Simulation summary

FeSi-type RuSi (P213)
functional: DFT-PBEsol
VRH Poisson's ratio: 0.294
isotropic aggregate VP: 6.747 km s⁻¹
transverse wave speed cT in a polycrystalline solid: 3.645 km s⁻¹
Debye temperature derived from elastic moduli: 516.4 K

orthorhombic ZnSn3O4 (Fmm2)
functional: B3LYP
calculated band gap: 2.43 eV

B2 YRh (Pm-3m), -2.25% uniaxial strain along [001]
functional: DFT-PBEsol
atomic volume: 19.2 Å³/atom
expt.: unstrained YRh (Pm-3m): volume 19.77 Å³/atom (diffraction)

monoclinic CoFeB (Cm), under uniaxial strain of +1.6% in the [010] direction, other dimensions fixed
functional: DFT-PBEsol
D(E) averaged from about 0.4 eV below to about 0.4 eV above EF: 0.877 states/eV per atom
spin polarization near the Fermi level: -32.80 %
highest spin moment of any atom: 1.995 μB
uniaxial normal stress (compression negative): 6.161 GPa

orthorhombic TaAl3O7 (Cmmm)
functional: DFT-PBEsol
directionally averaged hole effective mass (harmonic mean): 0.930 m0

WSSe (P-3m1), +1.5% shear strain between [1-100] and [11-20]
functional: PBE+D3(BJ)
wavenumber of the lowest-lying optical phonon at the Brillouin zone centre (negative if imaginary): 27.58 cm-1
direction-averaged optical dielectric constant: 12.39
n∞ (orientational average): 3.521

orthorhombic Sn4La3 (Cmcm), -2.25% uniaxial strain parallel to [010]
functional: AM05
D(E) averaged from about 0.4 eV below to about 0.4 eV above EF: 0.535 states/eV per atom

hexagonal BaLiAs (P-6m2)
functional: RPBE
atomic volume: 28.8 Å³/atom

trigonal Mg8S7Se (P3m1), -0.5% uniaxial strain parallel to [0001]
functional: DFT-PBEsol
length of lattice vector a: 4.031 Å
cell parameter along the c axis: 26.06 Å
ρ: 2.255 g/cm³
average nearest-neighbor distance ⟨dNN⟩: 2.449 Å
minimum first-shell distance around S: 2.437 Å
longest S bond length in the first coordination shell: 2.454 Å

tetragonal BaTiO3 (P4mm)
functional: PBE0
calculated Eg (direct): 4.447 eV
expt.: smallest direct gap 3.05 eV (tetragonal, single crystal, 298 K, from k^2 extrapolation, optical absorption edge)

rhombohedral MnSe (R-3m)
functional: DFT-PBE
highest Γ-point phonon frequency of the simulation cell: 169.0 cm-1
highest spin moment of any atom: 4.164 μB

rhombohedral ZnMgSi2O6 (R3)
functional: MACE-MPA-0+D3(BJ) (machine-learned potential)
remark: without LO-TO splitting
ω_max(Γ): 771 cm-1

monoclinic Sn3GeSi2N8 (Pm), +1% uniaxial strain parallel to [001]
functional: DFT-PBE
electron effective mass: 0.23 m0

GeSi3O8 (P2/m)
functional: DFT-r2SCAN
K0: 296 GPa

cubic Al4ZnCdO8 (F-43m)
functional: DFT-PBEsol
K0: 194 GPa

tetragonal HfSnO4 (P-421m)
functional: SevenNet-l3i5 (machine-learned potential)
enthalpy of formation: -2.56 eV atom⁻¹

tetragonal NiTaSi2 (I4/mmm)
functional: rev-vdW-DF2
D(E) averaged from about 0.2 eV below to about 0.2 eV above EF: 0.766 states/eV per atom
average Fermi velocity: 2.942 10⁵ m/s

Rb4CuPBr3 (P-6m2), at 1 GPa
functional: DFT-PBE
length of lattice vector a: 9.827 Å
cell parameter along the c axis: 4.234 Å
ρ: 3.170 g/cm³
average nearest-neighbor distance ⟨dNN⟩: 3.074 Å
minimum first-shell distance around Cu: 2.117 Å
longest Cu bond length in the first coordination shell: 2.117 Å

Co5PdGe2Si (Amm2)
functional: DFT-r2SCAN
total magnetic moment per atom: 0.60 μ_B/atom

gamma-WO3, +2% uniaxial strain parallel to [010]
functional: DFT-PBEsol
length of lattice vector a: 7.622 Å
b lattice parameter: 7.648 Å
cell parameter along the c axis: 7.657 Å
ρ: 6.900 g/cm³
average nearest-neighbor distance ⟨dNN⟩: 1.811 Å
minimum first-shell distance around W: 1.806 Å
expt.: WO3 (monoclinic, P21/c): a = 7.297, b = 7.528, c = 7.68 Å (powder, P21/n setting, XRD Rietveld refinement, on the paper's own axes); unstrained WO3 (P21/c): density 7.16 g/cm³ (crystalline, approximate)

trigonal CuAu2 (P-3m1), (0001) in-plane biaxial strain of -0.75%
functional: DFT-PBE
atomic volume: 16.1 Å³/atom

ScTaO4 (I-4m2)
functional: MACE-MPA-0 (machine-learned potential)
atomic volume: 13.5 Å³/atom

monoclinic Pd4Co2Ge2Si (Pm)
functional: DFT-r2SCAN
D(E) averaged from about 0.2 eV below to about 0.2 eV above EF: 0.390 states/eV per atom
spin polarization near the Fermi level: -44.47 %
highest spin moment of any atom: 1.532 μB

monoclinic Ni3MoGe2Si2 (Pm)
functional: PET-OMat-S (machine-learned potential)
K0: 153 GPa